Simulation summary

r²SCAN run on Mo5CuAl2 in P-4m2 finished: mean atomic volume = 15 A^3/atom
PET-OMAD-S (machine-learned potential) run on AsLuO8TaY in #119 finished: mean atomic volume = 14 A^3/atom
SevenNet-l3i5 (machine-learned potential) run on ordered Hf0.5Zr0.5GeO4 in #8, at 5 GPa finished: mean atomic volume = 12 A^3/atom
PET-MAD-S 1.6 (machine-learned potential) run on AgAl2AsTe2 in #119 finished: mean atomic volume = 28 A^3/atom
r2SCAN+D3(BJ) run on AlPS3 in #12 finished: mean atomic volume = 22 A^3/atom
r²SCAN run on Ca2MnO3 in Immm finished: mean atomic volume = 13 A^3/atom
r2SCAN+D3(BJ) run on C6MoSi5 in #156 finished: mean atomic volume = 11 A^3/atom
PBEsol run on K2Na2SSe in P4mm finished: mean atomic volume = 27 A^3/atom
Tersoff (force field) run on BeO in #87, +4.5% biaxial strain in the (001) plane finished: mean atomic volume = 10 A^3/atom; vs lab value: unstrained BeO (P63mc): volume 6.90 Å³/atom (diffraction)
r²SCAN run on CdHf5 in #123, +2% uniaxial strain along [100] finished: mean atomic volume = 22 A^3/atom
r²SCAN run on As2GePb in #122 finished: mean atomic volume = 27 A^3/atom
PBEsol run on Al4As5Ga2Sb in #146 finished: mean atomic volume = 24 A^3/atom